r²SCAN gives tetragonal HfO2 a calculated band gap of 5.17 eV. As measured, HfO2 (monoclinic, P21/c) has a band gap of 5.7 eV. HSE03 predicts that a two-dimensional crystal of ScSbSeTe2 [#160] (number of layers: 2) has a calculated band gap of 0.64 eV. HSE predicts that a two-dimensional crystal of WMoSe4 [#51] (number of layers: 2) has a calculated band gap of 1.68 eV. As measured, Mo0.5W0.5Se2 (monolayer, P63/mmc) has an optical gap of 1.65 eV (monolayer, 12 K, photoluminescence). DFT-LDA predicts that the anti-K2NiF4-type Ca4Bi2O(100) surface (9.4 Å thick film) has a calculated band gap of 0.47 eV. GGA-PBEsol gives InAlP2 [#156] a calculated band gap of 1.52 eV. As measured, Al0.5In0.5P (alloy, F-43m) has a smallest direct gap of 2.61 eV (film, 6e+17 carriers per cm³, p-type cladding layer in laser structure, photoreflectance). DFT-LDA gives the CsInSe3(010) surface [#14] (11.8 Å thick film) a calculated band gap of 1.50 eV. GGA-PBE gives Sr3Ca5 [#139] a calculated band gap of 0.00 eV. GGA-PBE gives Zr4Co4BiSb3 [#215] a calculated band gap of 1.02 eV.